Simulation summary

formula; symmetry; case; method; remark; result; measured
Hf2Ir2Co2InSn; P-4m2; -; PET-OMat-S (machine-learned potential); -; bulk modulus K 153 GPa; -
CH3Cl3Sn; Pnma; at 4 GPa; HSE06+D3(BJ); -; computed Eg (direct) 4.919 eV; -
Ta2Au; I4/mmm; -; PET-OMat-S (machine-learned potential); -; mean atomic volume 17.9 Å³/atom; -
InPS2Se2; P1; -; HSE; without LO-TO splitting; highest phonon wavenumber at q = 0 (without LO–TO splitting) 544 cm-1; -
BeLi2F4; I-42m; -; HSE; -; computed Eg (direct) 10.40 eV; -
MgMnCu4Zn2; P4/mmm; +1.5% biaxial strain in the (100) plane; PET-OMat-S (machine-learned potential); -; "energy difference ΔE with respect to the unstrained lattice 3.491 meV per atom; average in-plane stress (tensile positive) 2.681 GPa"; -
La6Co2Pd; P-31m; -; HSE; -; computed band gap 0.00 eV; -
Lu3ZrAs4; Cmmm; -; PET-OMat-S (machine-learned potential); -; bulk modulus K 89 GPa; -
Sc2TaNbO8; Pnc2; +1.2% biaxial strain in the (001) plane; GGA-PBEsol; -; me* 1.67 m_e; -
PtNiAl2; Pm-3m; -; vdW-DF2; doubtful: it includes the strain energy of another functional's geometry; energy difference ΔE with respect to the Fm-3m ordered configuration 10.17 meV per atom; -
V3SnO8; P2; +2.25% biaxial strain in the (100) plane, other dimensions held; HSE; -; maximum atom-resolved spin moment 1.064 μB; -
Co6BSiGe; P-6; spins ferromagnetic; PBEsol+SOC; -; "electronic DOS in a window of about ±0.2 eV centered on the Fermi energy 1.074 states/eV per atom; maximum atom-resolved spin moment 0.946 μB; max. abs. orbital moment on a single atom 0.035 μB"; -
WMo6; C2/m; -; PET-OMat-S (machine-learned potential); -; bulk modulus K 254 GPa; -
RbHgNO3Cl2; P6_3/mmc; -; r²SCAN; -; "volumetric mass density 4.230 g cm⁻³; mean distance to the closest neighbouring atom 1.925 Å; unit cell dimension a 5.749 Å; unit cell dimension c 11.49 Å; average distance from the Rb site to its 12 nearest neighbors 3.448 Å"; -
YInHf2O7; Imma; -; r²SCAN+rVV10; -; mean atomic volume 12.7 Å³/atom; -
Ruddlesden–Popper Li2SrNb2O7; I4/mmm; +0.5% biaxial strain in the (001) plane; HSE; -; "unit cell dimension a 3.957 Å; unit cell dimension c 18.03 Å; volumetric mass density 4.697 g cm⁻³; mean distance to the closest neighbouring atom 2.025 Å; shortest center-to-vertex distance in the Li coordination polyhedron 2.060 Å; maximum first-shell bond length around lithium 2.060 Å"; unstrained Li2SrNb2O7 (I4/mmm): a = 3.958, c = 18.011 Å (diffraction)
CaGe2O5; P-1; -2.25% biaxial strain in the (001) plane; M06; -; computed band gap 5.57 eV; -
NbW2AlC2; P6_3/mmc; -; SevenNet-l3i5 (machine-learned potential); -; formation energy -0.15 eV per atom; -
Hf5Pt3; P-4m2; -; HSE12s; -; electronic DOS in a window of about ±0.2 eV centered on the Fermi energy 0.482 states/eV per atom; -
Co2Al3; P-3m1; -; r²SCAN; -; formation energy -0.38 eV per atom; -
Sr4ZnCdSi4O2S12; P-4; +1% uniaxial strain along [100]; RS-DDH; -; computed Eg (direct) 5.148 eV; -
MgHg2Hf3Ti3Ag3; Cmm2; +0.5% uniaxial strain along [010]; HSE; -; mean atomic volume 19.3 Å³/atom; -
YTi3N4; P6_3/mmc; -; GGA-PBEsol; -; "unit cell dimension a 3.057 Å; unit cell dimension c 20.33 Å; volumetric mass density 5.824 g cm⁻³; mean distance to the closest neighbouring atom 2.142 Å"; -
uranium diantimonide; P4/nmm; -; r²SCAN; -; "electronic DOS in a window of about ±0.4 eV centered on the Fermi energy 0.891 states/eV per atom; maximum atom-resolved spin moment 2.129 μB"; ordered moment 1.9 μB (single crystal, for U, elastic neutron scattering)